Task: estimate the r2SCAN with independent particles and G0W0's gap, where absorption reaches 1 per μm result for TaSiO4 (C2/m) (remark: by direct transitions alone, 0.52 eV above the indirect gap).
Answer: optical absorption edge taken at α = 1 μm⁻¹ 2.01 eV

Task: estimate the anisotropic Eliashberg theory in r2SCAN result for Sc2Tc2C3 (C2/m) (spin-orbit: if heavy).
Answer: T_c (anisotropic Eliashberg, r2SCAN, any SOC correction included) 1.6 K

Task: estimate the r2SCAN result for the (111) surface of Ca4LuO(BO3)3 (Cm) (remark: may be polar).
Answer: surface energy 1.03 J/m2

Task: estimate the r2SCAN result for forsterite (magnesium orthosilicate).
Answer: optical permittivity ε_opt 2.73, frequency of the lowest-lying optic mode at the zone centre 104 cm^-1 and highest Γ-point phonon frequency including LO–TO splitting 1078 cm^-1

Task: estimate the r2SCAN+rVV10 result for HgTe7 (P3_121).
Answer: theoretical density 6.78 g/cc, formation energy with respect to competing phases 6 meV/atom and cohesion energy 2.29 eV per atom

Q: What does r2SCAN+rVV10 give for HfBeAs (P-6m2)?
A: The bulk modulus B_0 is 139 GPa.

Q: What does HSE06+D3 give for Mo2SiSe4S2 (P-3m1)?
A: The calculated minimum direct band gap is 1.74 eV, the theoretical density is 6.08 g/cc and the formation energy with respect to competing phases is 15 meV/atom.

Task: estimate the r2SCAN result for Ca2Hg11Pb5 (P3m1).
Answer: atomic volume 26.6 Å³ per atom

Q: What does r2SCAN give for the (010) surface of ordered CsBr0.5Cl2.5 (P2_1/m)?
A: The ionization potential (IP) is 6.50 eV.

Q: What does HSE06+D3 give for GeSbS (Pnna)?
A: The atomic volume is 26.4 Å³ per atom.

Q: What does PBEsol give for Os2TaGa (Fm-3m)?
A: The total magnetic moment per atom is 0.00 μB per atom.

Q: What does r2SCAN give for the (11-20) surface of YAlSi (P-6m2)?
A: The WF is 4.16 eV.

Task: estimate the r2SCAN result for ScTiN2 (C2/m).
Answer: rigidity modulus 190 GPa and elastic modulus 456 GPa

Q: What does r2SCAN, Reuss's bound at 300 K give for zinc blende cadmium oxide?
A: The B_R (300 K, r2SCAN) is 106.4 GPa.
Experimentally, CdO (Fm-3m) has a bulk modulus of 140 GPa.

Q: What does r2SCAN+rVV10 give for SbAs2Se6 (C2/c)?
A: The formation energy is -0.05 eV per atom.

Q: What does PBEsol give for the (111) surface of TiVTc4 (P4/mmm)?
A: The WF is 4.27 eV.

Q: What does Boltzmann equation in r2SCAN+rVV10 give for zinc blende indium phosphide (temperature: 300)?
A: The direction-averaged lattice thermal conductivity κ_L at 300 K from dispersion-corrected r2SCAN is 70.4 W/m-K, the minimum principal component of κ_ph(300 K) from the BTE at the r²SCAN level is 70.42 W/m-K, the r2SCAN Boltzmann-transport lattice thermal conductivity anisotropy (highest/lowest direction) at 300 K is 1.00, the average phonon broadening relative to mode frequency at 300 K from the BTE with the r2SCAN functional is 0.30 % and the wave-like tunneling fraction of the lattice thermal conductivity at 300 K from the Boltzmann transport equation with r2SCAN is 0.00 %.
As measured, InP (F-43m) has a thermal conductivity of 68 W/(m K) (300 K, handbook value).

Task: estimate the r2SCAN result for the (101) surface of HgGa2GeAs4 (I-4).
Answer: surface energy 0.63 J/m2

Task: estimate the r2SCAN result for the (331) surface of Co2MnGe (Fm-3m).
Answer: WF 4.28 eV

Q: What does r2SCAN give for SnGeSi4 (P2/m)?
A: The atomic volume is 23.0 Å³ per atom.

Task: estimate the PBEsol result for Ti2NbB6 (P6/mmm).
Answer: minimum eigenvalue of the electron-phonon resistivity tensor ρ_e-ph at 300 K 5.01 micro-ohm cm, resistivity anisotropy ρ_max/ρ_min 1.00, electron-phonon resistivity at 77 K in the Ziman approximation 0.17 micro-ohm cm, temperature coefficient of the phonon-limited resistivity at 300 K 0.529 % per K, Drude relaxation time at 300 K 25.6 fs and plasma frequency (PBEsol) 6.17 eV

Task: estimate the r2SCAN result for Au2CdP8 (P21/c).
Answer: rigidity modulus 35 GPa and elastic modulus 91 GPa

Q: What does r2SCAN give for Rb3K3BaHfNb6O21 (P1)?
A: The hydrostatic charge constant (d_h) is 25.1 pC/N, the largest shear piezoelectric strain constant is 394.3 pC/N and the max. thickness-shear k² is 83.2 %.

Q: What does r2SCAN give for NaLaAl4Si4 (P2/m)?
A: The theoretical density is 2.94 g/cc, the formation energy with respect to competing phases is 7 meV/atom, the cohesion energy is 4.08 eV per atom and the density of states at the Fermi energy is 0.09 per eV per atom.